Calculations on hexagonal CoNbSi (space group P-62m, No. 189) with DFT (r2SCAN) yield a density of states within about 0.4 eV of the Fermi energy of 0.787 states/eV per atom.

With mBEEF, we obtain for neutral interstitial oxygen in elpasolite InNaCs2Br6 (30-atom simulation cell) a calculated largest eigenvalue gap in the neighborhood of the Fermi level of 2.492 eV and a calculated highest occupied to lowest unoccupied eigenvalue gap of 2.492 eV.

With AM05, we obtain for triclinic Ga3ZnLa (space group P-1, No. 2) a density of states within about 0.4 eV of the Fermi energy of 0.317 states/eV per atom.

With HISS, we obtain for a neutral vacant strontium site (next to 6 As, 3 Cu and 3 Fe) in trigonal Fe2Cu2Sr3As4 (space group P-3m1, No. 164) (33-atom simulation cell) a density of states within about 0.4 eV of the Fermi energy of 0.148 states/eV per atom, a spin polarisation near the Fermi level of 50.19 %, a M_tot per cell of 22.87 μ_B and a maximum atom-resolved spin moment of 3.554 μ_B.

Calculations on monoclinic InTlK4Cl6 (space group C2/m, No. 12) with DFT (r2SCAN) yield a Debye temperature from elastic constants of 178.6 K.

Calculations on monoclinic V2Al2O7(001) surface (space group C2/c, No. 15) (9.7 Å thick film) with MGGAC yield a maximum atom-resolved spin moment of 1.084 μ_B.

Calculations on an isolated sheet of trigonal In2ZnSe4 (space group P3m1, No. 156) (1 monolayer) with PET-OMat-S+D3(BJ) (machine-learned potential) yield a cleavage energy Ecl of 0.5 J/m^2.

Calculations on monoclinic Pb2SrCs2Se4 (space group C2/m, No. 12) with DFT-PBEsol yield a bulk modulus K of 20 GPa.

Calculations on rhombohedral HgSrO2(11-20) surface (space group R-3m, No. 166) (11.5 Å thick film) with rSCAN yield a calculated lowest direct band-gap energy E_dir of 2.663 eV.

Calculations on an isolated sheet of monoclinic NiPdTaTe3 (space group P2_1/m, No. 11) (1 monolayer) with rVV10 yield a density of states within about 0.2 eV of the Fermi energy of 0.381 states/eV per atom.

Calculations on hexagonal MgCsBr3(10-10) surface (space group P6_3/mmc, No. 194) (13.1 Å thick film) with HISS yield a calculated lowest direct band-gap energy E_dir of 5.898 eV.

With PET-OMAD-S (machine-learned potential), we obtain for substitutional tin on the silicon site in monoclinic Au3BaSi (space group P2_1/m, No. 11) (site fraction 1/6) a substitutional energy of 0.3 eV.

Calculations on orthorhombic PtMoHf2Si2(010) surface (space group Pmc2_1, No. 26) (15.4 Å thick film) with SCAN+rVV10 yield a density of states within about 0.2 eV of the Fermi energy of 0.710 states/eV per atom.

Calculations on a neutral In-on-Pd antisite (next to 4 In and 8 Pd) in HfPd6In (space group P4/mmm) (32-atom cell, from the pure elements) with hybrid DFT (HSE06) (remark: doubtful: it includes the strain energy of another functional's geometry) yield a defect formation energy of 0.1 eV.

Calculations on the (110) surface of TiMo2Al (space group F-43m) (4.4 Å film) with hybrid DFT (HSE06) (remark: doubtful: it includes the strain energy of another functional's geometry) yield a surface energy of 2.3 J/m^2.

Calculations on tetragonal Sn4Co(100) surface (space group P4/nbm, No. 125) (12.4 Å thick film) with hybrid DFT (HSE06) (remark: doubtful) yield a density of states within about 0.2 eV of the Fermi energy of 0.326 states/eV per atom.

Calculations on substitutional arsenic on the ruthenium site (site 2 of 2) in 9R-RuBaO3 (site fraction 1/6) with DFT (r2SCAN) yield a substitutional energy of -0.1 eV.

With hybrid DFT (HSE06), we obtain for monoclinic In2Co3O8(110) surface (space group C2/m, No. 12) (9.9 Å thick film) (remark: doubtful) a valence band maximum below the vacuum level of 5.7 eV.

Calculations on substitutional iron on the nickel site in tetragonal Ni2ZrSi2 (space group I4/mmm, No. 139) (site fraction 1/10) with DFT (r2SCAN) yield a lattice parameter a of 3.745 Å, a lattice parameter c of 9.658 Å, an average distance from the dopant site to its 4 nearest neighbors of 2.248 Å and a change in average atomic volume of -0.123 %.

Calculations on the (001) surface of YWN2 (space group Pnma) (15.6 Å film) with vdW-DF (remark: doubtful) yield a work function of 4.1 eV.

Calculations on a thin film exposing the (100) face of InPt4 (≈9-Å-thick layer, film plane {310} in the underlying cubic frame) with TM yield a work function of 5.0 eV.

With PBEsol+U, we obtain for neutral interstitial hydrogen in rhombohedral NiMgO3 (space group R-3, No. 148) (40-atom simulation cell) a M_tot per cell of 1 μ_B and a maximum atom-resolved spin moment of 1.053 μ_B.

Calculations on a neutral vacant calcium site in cubic PdRhYCa (space group F-43m, No. 216) (32-atom simulation cell) with DFT (r2SCAN) yield an average displacement of first-nearest-neighbor atoms away from the defect site of 0.031 Å and a largest displacement of a host atom of 0.155 Å.

Calculations on the (11-20) surface of CdHg3Te4 (space group R3m) (4.6 Å film) with DFT (LDA) yield a valence band maximum below the vacuum level of 5.3 eV.

Calculations on FeB-type TiSi(110) surface (7.9 Å thick film) with vdW-DF-cx yield a density of states within about 0.2 eV of the Fermi energy of 0.658 states/eV per atom.

Calculations on substitutional hafnium on the zirconium site in tetragonal ZrS (space group P4/nmm, No. 129) (site fraction 1/16) with r2SCAN+D3(BJ)-ATM yield a density of states within about 0.4 eV of the Fermi energy of 0.565 states/eV per atom.

With DFT-PBEsol, we obtain for a neutral Zn-on-Ni antisite (site 2 of 2) in Ni6ZnSn (space group P-6m2) (24-atom cell) a density of states within about 0.4 eV of the Fermi energy of 1.089 states/eV per atom and a maximum atom-resolved spin moment of 0.000 μ_B.

Calculations on a neutral Al vacancy in Ga2AlN2P (space group Imm2) (30-atom cell) with DFT-PBEsol yield a M_tot per cell of 1 μ_B and a maximum atom-resolved spin moment of 0.264 μ_B.

Calculations on an isolated sheet of rhombohedral ThOHCl (space group R-3m, No. 166) (2-layer) with r2SCAN+D3(BJ) yield a cleavage energy Ecl of 0.2 J/m^2.

With HISS, we obtain for a neutral vacant gallium site (site 2 of 2) in orthorhombic ordered In0.5Ga0.5N (space group Amm2, No. 38) (32-atom simulation cell) a calculated largest eigenvalue gap in the neighborhood of the Fermi level of 1.187 eV, a calculated highest occupied to lowest unoccupied eigenvalue gap of 1.187 eV, a M_tot per cell of 3 μ_B and a maximum atom-resolved spin moment of 0.778 μ_B. Measurements on In0.5Ga0.5N (alloy, wurtzite, P63mc) find a band gap of 1.75 eV (film, 295 K, optical absorption).

With vdW-DF2, we obtain for tetragonal Ag8Hf (space group I4/mmm, No. 139) a calculated energy gap of 0.0 eV.

Calculations on trigonal ScZnMgAs2 (space group P3m1, No. 156) with SG4 yield a density of states within about 0.4 eV of the Fermi energy of 0.447 states/eV per atom.